Calculated properties

compound & space group & system & functional & remark & net moment [μB per atom] & expt. \\
\hline
L10 FePd & P4/mmm & at 1.5 GPa & DFT (r2SCAN) & - & 1.71 & FePd (alloy, Fm-3m) at ambient pressure: saturation moment per atom = 1.685 μB (magnetic induction) \\
VCuI2F & C2/m & - & DFT (r2SCAN) & - & 0.00 & - \\
MnZnTe2 & R-3m & +2.4% uniaxial strain along [0001] & WC & - & 0.91 & - \\
intermetallic Fe₂IrPdNi₄ & Pmmm, orthorhombic & - & DFT-PBEsol & - & 1.17 & - \\
Ca₂TiVO₆ (calcium titanium vanadium oxide) & P4/mmm, tetragonal & - & LDA+U & - & 0.10 & - \\
VMoO₅ (vanadium molybdenum oxide) & Amm2, orthorhombic & - & hybrid DFT (HSE06) & - & 0.13 & - \\
intermetallic Pd₂Ni₅ & C2/m, monoclinic & spins ferromagnetic & AM05 & - & 0.57 & - \\
NiO (nickel oxide) & - & 2D sheet, on the lattice of SnO & DFT-PBEsol & doubtful & 0.35 & - \\
HfTaTi₂O₈ (hafnium tantalum titanium oxide) & Pmmm, orthorhombic & +0.5% biaxial strain in the (001) plane & DFT-PBEsol & - & 0.05 & - \\
Cs₂IrCl₆ (cesium iridium chloride) & Fm3̄m, cubic & - & r2SCAN+rVV10 & - & 0.11 & - \\
intermetallic Ni₃Pt & Pm3̄m, cubic & on the lattice of Ni3Fe & DFT-PBE & doubtful & 0.62 & unstrained Ni3Pt (Cu3Au type (L1_2), ordered, Pm-3m): saturation moment per atom = 0.38 μB (annealed, ordered; extrapolated to 0 K) \\
Cu3GeO4 & Cm & on the lattice of Sn3GeO4 & DFT (LDA) & - & 0.00 & - \\
EuBi2O4I & P4/mmm & - & DFT-PBE & - & 0.75 & - \\
MnFeCo3Ni3 & P-4m2 & +2.4% biaxial strain in the (001) plane & DFT (LDA) & - & 1.29 & - \\
Mn2PtPdNi4 & Pmmm & - & DFT-PBE & - & 1.22 & - \\
intermetallic IrCo₂ & P3̄m1, trigonal & - & DFT-PBE & not the ground state & 1.13 & - \\
Y₂NiCoO₆ (yttrium nickel cobalt oxide) & P6̄m2, hexagonal & - & DFT-PBEsol & not the ground state & 0.22 & - \\
Li2CrSe2 & P-4m2 & - & HSEsol & - & 0.80 & - \\
FeS (iron sulfide) & I4̄m2, tetragonal & - & DFT (r2SCAN) & doubtful: it relaxed to a cell whose proportions differ from the given one's by over 8% & 0.00 & - \\
TiNbO₄ (titanium niobium oxide) & P4̄m2, tetragonal & - & DFT-PBE & - & 0.16 & - \\
D03-ordered Fe₃Al & - & at 2.5 GPa & DFT (r2SCAN) & - & 1.81 & Fe3Al (Fm-3m) at ambient pressure: saturation moment per atom = 1.3 μB \\
Ag₆MnO₄ (silver manganese oxide) & P6₃mc, hexagonal & - & DFT-PBE & - & 0.17 & - \\
BaAgV₂F₁₁ (barium silver vanadium fluoride) & I4/m, tetragonal & - & PBE+U & - & 0.13 & - \\
LaYFe₂O₆ (lanthanum yttrium iron oxide) & Pmc2₁, orthorhombic & - & PBE+U & - & 0.00 & - \\
YFeO3 & Pm-3m & - & DFT (r2SCAN) & - & 0.75 & - \\
AgCuNiBi & F-43m & on the lattice of AgCuNiSn & DFT-PBE & - & 0.00 & - \\
SmS & Fm-3m & - & SCAN & - & 2.94 & - \\
intermetallic Co₃Pt₃Ni₂ & R3m, rhombohedral & - & DFT (r2SCAN) & - & 1.05 & - \\
Fe2PtNi & Pmmm & on the lattice of Ru2PtNi & DFT (r2SCAN) & - & 1.78 & - \\
LiCaCrF6 & P-31c & spins ferromagnetic & DFT-PBEsol & - & 0.33 & - \\
CsNa₂Ni₂F₇ (cesium sodium nickel fluoride) & I4/mmm, tetragonal & - & DFT (r2SCAN) & - & 0.00 & - \\
intermetallic VMn₂Sn & Ama2, orthorhombic & - & DFT-PBE & doubtful & 0.73 & - \\